DFT results

When CaINSr (P-3m1, #164) is calculated with PBEsol, the electron effective mass m* is 0.67 m0.

When AsCa2H (P-3m1, #164) is calculated with HSE06, the mass density is 2.518 g/cm3, the average nearest-neighbor distance ⟨dNN⟩ is 2.903 Å, the cell parameter a is 4.137 Å, the cell length c is 6.944 Å and the ⟨dNN⟩ (As site, 6-fold coordination) is 2.849 Å.

We ran r2SCAN on cobalt metaphosphate (P-31m, #162) (remark: not the ground state; doubtful) and found that its hole conductivity effective mass (directional harmonic mean) is 6.737 m0.

When ScInGaN3 (scandium indium gallium nitride) (P3m1, #156) (pressure: 12 GPa) is calculated with r2SCAN (remark: without LO-TO splitting), the top zone-centre optical mode is 679 cm^-1.

When tungsten dinitride (P-6m2, #187) is calculated with r2SCAN+SOC, the average volume per atom is 10 Å3/atom. Experimentally, WN2 (R-3m) has a volume of 13.18 Å³/atom (diffraction).

We ran PBEsol on CsAlTe2 (cesium aluminum telluride) (I4/mcm, #140) (remark: doubtful) and found that its electron effective mass m* is 0.38 m0.

We ran r2SCAN+rVV10 on Cl4ORu4S3 (P3m1, #156) (remark: doubtful) and found that its average volume per atom is 18 Å3/atom.

We ran PBEsol on CdHgTe2 (cadmium mercury telluride) (Pmn21, #31) and found that its lowest zone-center optical phonon frequency (negative if imaginary) is 21.59 cm^-1, its average lattice thermal conductivity at 300 K is 1.728 W m-1 K-1 and its isotopically pure lattice thermal conductivity κ_pure at 300 K, averaged over x, y and z is 1.736 W m-1 K-1.

We ran LAK on Ta2CuAs4 (tantalum copper arsenide) (P-4m2, #115) and found that its density of states within about 0.2 eV of the Fermi energy is 0.340 states/eV per atom.

When CaMg3H4As4 (P2) is calculated with PBEsol, the hole conductivity effective mass (directional harmonic mean) is 0.278 m0, the arithmetic mean of the Voigt and Reuss shear moduli is 14.17 GPa, the E_Hill is 36.01 GPa, the Hill-averaged Poisson ratio is 0.271 and the polycrystalline longitudinal sound velocity is 3.776 km s⁻¹.

When Ge3Si (R-3m, #166) is calculated with r2SCAN, the lowest zone-center optical phonon frequency (negative if imaginary) is 58.92 cm^-1, the average lattice thermal conductivity at 300 K is 45.54 W m-1 K-1, the phonon thermal conductivity perpendicular to the c-axis at 300 K is 51.38 W m-1 K-1, the c-axis phonon thermal conductivity κph at T = 300 K is 33.88 W m-1 K-1 and the isotopically pure lattice thermal conductivity κ_pure at 300 K, averaged over x, y and z is 51.71 W m-1 K-1.

We ran r2SCAN on PtPd5 (Cmmm) (remark: without LO-TO splitting) and found that its top zone-centre optical mode is 216 cm^-1.

We ran HSE06 on BiGaF6 (bismuth gallium fluoride) (R-3, #148) (biaxially strained by +1% in the (11-20) plane) and found that its average volume per atom is 17 Å3/atom.

When As2Ga3InP2 (Amm2, #38) is calculated with PBEsol, the calculated minimum vertical band gap is 0.489 eV.

When the Pd-In-Cu compound Pd3InCu2 (P-3m1, #164) is calculated with WC, the calculated band gap Eg is 0.0 eV.

We ran r2SCAN+D3(BJ) on Ag2ScInS4 (silver scandium indium sulfide) (I-4, #82) (+2.4% shear deformation between [001] and [100]) and found that its energy difference ΔE with respect to the unstrained lattice is 0.620 meV per atom and its shearing stress is 0.347 GPa.

We ran r2SCAN on SrCaHgF6 (strontium calcium mercury fluoride) (Imm2, #44) and found that its mass density is 5.586 g/cm3, its average nearest-neighbor distance ⟨dNN⟩ is 2.386 Å, its cell parameter a is 3.961 Å, its lattice parameter b is 5.605 Å, its cell length c is 11.85 Å and its average bond length from Ca to its 8 closest atoms is 2.378 Å.

We ran PBEsol on Al6AsP2Sb3 (P3m1, #156) (biaxially strained by +3% in the (11-20) plane) and found that its energy difference ΔE with respect to the unstrained lattice is 18.13 meV per atom and its mean in-plane normal stress in the tension-positive convention is 3.771 GPa.

When the Rh-Pt compound RhPt (P4/mmm, #123) is calculated with HSE06, the calculated band gap Eg is 0.0 eV.

We ran r2SCAN on Al3NP2 (Imm2, #44) and found that its average volume per atom is 16 Å3/atom.

When Al3B2As5 (Imm2) is calculated with TM, the average volume per atom is 19 Å3/atom.

We ran r2SCAN on Al2AsGa4P5 (Cm, #8) and found that its average bond length from P to its 4 closest atoms is 2.370 Å and its average bond length from As to its 4 closest atoms is 2.428 Å.

When P3PbSbSn2Zn (P1, #1) is calculated with PET-OMAD-S (machine-learned potential), the incompressibility is 42 GPa.

We ran r2SCAN+D3(BJ) on laughing gas (Pnma, #62) (remark: doubtful) and found that its cell parameter a is 5.950 Å, its lattice parameter b is 5.568 Å and its cell length c is 5.472 Å.

When NbAs2 (C2/m) (+0.5% biaxial strain in the (001) plane) is calculated with r2SCAN, the energy difference ΔE with respect to the unstrained lattice is 0.817 meV per atom and the mean in-plane normal stress in the tension-positive convention is 1.424 GPa.

We ran HISS on TiMo2TaSi4 (titanium molybdenum tantalum silicide) (Pmm2, #25) and found that its Debye temperature (elastic) is 483.8 K.

We ran r2SCAN on the Mo-Al compound Mo2Al (P-3m1, #164) and found that its basal-plane ρλ is 9.029 10⁻¹⁶ Ω m² and its (ρλ)_c is 12.22 10⁻¹⁶ Ω m².

We ran r2SCAN+D3(BJ) on kesterite CZTSe (I-4, #82) ([001] axis strained uniaxially by -2%) and found that its average volume per atom is 23 Å3/atom. In experiments on unstrained Cu2ZnSnSe4 (I-42m), the volume is 22.93 Å³/atom (diffraction).

We ran r2SCAN on Ca3Sn2PbTe6 (C2/m) (+0.5% biaxial strain in the (001) plane) (remark: without LO-TO splitting) and found that its top zone-centre optical mode is 161 cm^-1.

When CaInAlCl6 (calcium indium aluminum chloride) (P312, #149) is calculated with r2SCAN+rVV10, the average volume per atom is 28 Å3/atom.

When Sn2HfSiO8 (Cmm2) is calculated with HISS, the calculated band gap Eg is 5.0 eV.

We ran r2SCAN on LaSi5 (Immm) and found that its average volume per atom is 19 Å3/atom.